orthorhombic LiAgMoO4 (Imma); r²SCAN; cell volume per atom: 12.8 Å³ per atom
KBi(CO3)2 (R-3); r²SCAN; cell volume per atom: 14.8 Å³ per atom
BaSrO2 (I41/amd); HSE; cell volume per atom: 19.1 Å³ per atom
monoclinic KPO2Br2 (C2/c); r2SCAN+rVV10; cell volume per atom: 24.7 Å³ per atom
ZrSe2 (R-3m); r2SCAN+D4; cell volume per atom: 26.8 Å³ per atom
rhombohedral NaSbP2S6 (R3); r2SCANh; cell volume per atom: 24.5 Å³ per atom
cubic LiTiRhSn (F-43m); r²SCAN; cell volume per atom: 15.3 Å³ per atom
Li3MnOF3 (P4/mmm); r2SCAN+U; cell volume per atom: 9.1 Å³ per atom
cubic Na6HgCd (Fm-3m); r²SCAN; cell volume per atom: 29.0 Å³ per atom
monoclinic YTi2O5F (Cm); r²SCAN; cell volume per atom: 12.4 Å³ per atom
tetragonal NaLiTe (P4/nmm); r2SCAN+rVV10; cell volume per atom: 24.6 Å³ per atom [observed: NaLiTe (Pnma): volume 25.07 Å³/atom (diffraction)]
orthorhombic LaRuCN (Pmmm); r2SCAN+rVV10; cell volume per atom: 14.4 Å³ per atom